* Fe3Ni2 [C2/m]: GGA-PBE volume 11.5 Å³/atom
* CsCl-type MnZn, copper substitutional on zinc, site fraction 1/16: GGA-PBE density of states within about 0.4 eV of the Fermi level 0.577 states/eV per atom, net spin moment of the cell 0.000 μB, largest spin moment on one atom 3.341 μB
* Ga₂InO₆Sc [P3̄m1, trigonal]: SevenNet-l3i5 (machine-learned potential) bulk modulus 172 GPa
* zinc-blende AlSb(110), slab thickness = 4.4 Å: RPBE+D3 ionization energy 5.05 eV; vs experiment: ionisation energy 5.22 eV ((110) face)
* Co₂NiSi₆ [Immm, orthorhombic]: GGA-PBEsol formation energy -0.56 eV/atom
* MgSnGe4O6 [Pmm2]: r²SCAN (remark: doubtful: it includes the strain energy of another functional's geometry) energy of mixing from MgSn5O6 and MgGe5O6 in the Pmm2 structure -0.336 meV/atom
* AgI₂Tl [I4/mcm, tetragonal]: DFT-LDA calculated band gap 1.11 eV
* B₂ScV(010) [P2₁/m, monoclinic], slab thickness = 7.6 Å: GGA-PBEsol surface energy 2.91 J/m2
* As₂Pd₂Sr(100) [I4/mmm, tetragonal], slab thickness = 4.4 Å: GGA-PBE mean distance to the nearest neighbour 2.594 Å, distance between the film's outermost nuclei 2.526 Å, shortest distance between two atoms 2.492 Å
* Cd₂Se₃TeZn₂ [R3m, rhombohedral]: DFT-LDA formation energy -0.45 eV/atom
* AlB5N6 [R3]: GGA-PBE calculated widest gap near the Fermi level 5.284 eV, calculated gap between filled and empty levels 5.284 eV
* MoS₄W [Cm, monoclinic], sheet, 1-layer-thick film: optB88-vdW (remark: doubtful: it includes the strain energy of another functional's geometry) formation energy -0.98 eV/atom